DFT results

[PBE+D3(BJ)] NbPtSe₄ (niobium platinum selenide) (P2/m) (remark: without LO-TO splitting): highest Γ-point phonon frequency = 241 1/cm
[PBE+D3(BJ)] 2H-SnS₂, (0001) plane strained biaxially by +2.4%, remaining dimensions unchanged (remark: without LO-TO splitting): highest Γ-point phonon frequency = 319 1/cm [measured: unstrained SnS2 (P-3m1): highest zone-centre phonon 339 cm⁻¹ (single crystal, room-temperature far-infrared reflectivity)]
[PBEsol] CdZnSSe (P3m1), +1.2% uniaxial strain parallel to [0001] (remark: without LO-TO splitting): highest Γ-point phonon frequency = 274 1/cm
[PET-MAD-S 1.6 (machine-learned potential)] W₄NS (I-4m2) (remark: without LO-TO splitting): highest Γ-point phonon frequency = 430 1/cm
[SevenNet-l3i5+D3(BJ) (machine-learned potential)] In6TeSSe4 (Cm) (remark: without LO-TO splitting): highest Γ-point phonon frequency = 243 1/cm
[PET-MAD-S 1.6 (machine-learned potential)] Pb₃SnF₁₀ (lead tin fluoride) (Pmmm) (remark: without LO-TO splitting): highest Γ-point phonon frequency = 491 1/cm
[SevenNet-0 (machine-learned potential)] PbGe₂Si₅ (R3m) (remark: without LO-TO splitting): highest Γ-point phonon frequency = 430 1/cm
[PET-MAD-S 1.6 (machine-learned potential)] RuCuAl (F-43m), -3% biaxial strain in the (111) plane (remark: without LO-TO splitting): highest Γ-point phonon frequency = 297 1/cm
[MACE-MPA-0 (machine-learned potential)] cubic perovskite CsCaBr₃ (Pm-3m) (remark: without LO-TO splitting): highest Γ-point phonon frequency = 175 1/cm
[SevenNet-l3i5 (machine-learned potential)] intermetallic CoNi₃Sn₈ (P4/mmm) (remark: without LO-TO splitting): highest Γ-point phonon frequency = 130 1/cm
[r2SCAN] gamma-TiH (P4₂/mmc), (001) biaxial strain, ε = -2.4% (remark: without LO-TO splitting): highest Γ-point phonon frequency = 1471 1/cm
[PET-MAD-S 1.6 (machine-learned potential)] intermetallic AgCuIn₄ (I422) (remark: without LO-TO splitting): highest Γ-point phonon frequency = 174 1/cm
[PBE+D3(BJ)] tetradymite-type Sb2SeTe2 (R-3m), +3.6% uniaxial strain along [0001], other dimensions held (remark: without LO-TO splitting): highest Γ-point phonon frequency = 180 1/cm [measured: unstrained Sb2SeTe2 (rhombohedral tetradymite-type, R-3m): highest zone-centre phonon 168 cm⁻¹ (300 K, polarised micro-Raman)]
[bond-order (force field)] wurtzite GaAs, P = 1 GPa (remark: without LO-TO splitting): highest Γ-point phonon frequency = 314 1/cm [measured: GaAs (P63mc): highest zone-centre phonon 267 cm⁻¹ (nanostructure, Raman scattering at room temperature)]
[PBE] fluorite-type SiO₂ (remark: without LO-TO splitting): highest Γ-point phonon frequency = 606 1/cm [measured: SiO2 (P42/mnm): highest zone-centre phonon 966.2 cm⁻¹ (Raman)]
[PBEsol] zinc-blende GaP (F-43m) (remark: without LO-TO splitting): highest Γ-point phonon frequency = 355 1/cm [measured: highest zone-centre phonon 364.8 cm⁻¹ (far-infrared ellipsometry)]
[r²SCAN+rVV10] CsCl-type IrAl (remark: without LO-TO splitting): highest Γ-point phonon frequency = 300 1/cm
[r2SCAN] WSiGe (P3₂12), +0.75% uniaxial strain parallel to [0001] (remark: without LO-TO splitting): highest Γ-point phonon frequency = 353 1/cm
[GFN1-xTB (tight binding)] Ge2Si (C2/m), at 2 GPa (remark: without LO-TO splitting): highest Γ-point phonon frequency = 406 1/cm
[PET-MAD-S 1.6 (machine-learned potential)] Cu₂InGaO₄ (copper indium gallium oxide) (P2/m), -3% [100] uniaxial strain, lateral dimensions fixed (remark: without LO-TO splitting): highest Γ-point phonon frequency = 710 1/cm
[PBE] BiScO₃ (bismuth scandium oxide) (R-3c) (remark: without LO-TO splitting): highest Γ-point phonon frequency = 646 1/cm
[PBEsol] GeS₂, nanosheet, biaxially strained in plane by +0.8% (remark: without LO-TO splitting): highest Γ-point phonon frequency = 459 1/cm
[PBEsol] rock-salt SnTe, (001) biaxial strain, ε = +1% (remark: without LO-TO splitting): highest Γ-point phonon frequency = 31 1/cm [measured: unstrained SnTe (rock salt, Fm-3m): zone-centre TO phonon 3.2 meV (4 K)]
[MACE-MPA-0 (machine-learned potential)] LuTiSeO₆ (P312) (remark: without LO-TO splitting): highest Γ-point phonon frequency = 645 1/cm
[PET-OMat-S+D3(BJ) (machine-learned potential)] MgZnO₂ (magnesium zinc oxide) (Pmc2₁), +2% uniaxial strain parallel to [100] (remark: without LO-TO splitting): highest Γ-point phonon frequency = 553 1/cm
[MACE-MPA-0 (machine-learned potential)] CaSrHf2O6 (Pmm2) (remark: without LO-TO splitting): highest Γ-point phonon frequency = 788 1/cm
[SevenNet-l3i5 (machine-learned potential)] ThSbSe (P4/nmm) (remark: without LO-TO splitting): highest Γ-point phonon frequency = 143 1/cm
[PET-OMAD-S (machine-learned potential)] Al₃PAs₂ (Imm2) (remark: without LO-TO splitting): highest Γ-point phonon frequency = 413 1/cm
[MS2] MoSe₂ (molybdenum selenide), nanosheet (remark: without LO-TO splitting): highest Γ-point phonon frequency = 361 1/cm
[PET-OMat-S (machine-learned potential)] Mo3Mn3IrPd (Pm) (remark: without LO-TO splitting): highest Γ-point phonon frequency = 268 1/cm
[r2SCAN] AcCl₃ (actinium chloride) (P6₃/m), constrained to the AcBr₃ lattice (remark: without LO-TO splitting): highest Γ-point phonon frequency = 211 1/cm
[SevenNet-0 (machine-learned potential)] SiP₂O₇ (P6₃/m), (0001) biaxial strain, ε = +1.5% (remark: without LO-TO splitting): highest Γ-point phonon frequency = 1203 1/cm [measured: unstrained SiP2O7 (cubic, Pa-3): highest zone-centre phonon 1234 cm⁻¹ (polycrystal, Ag mode, Raman spectroscopy)]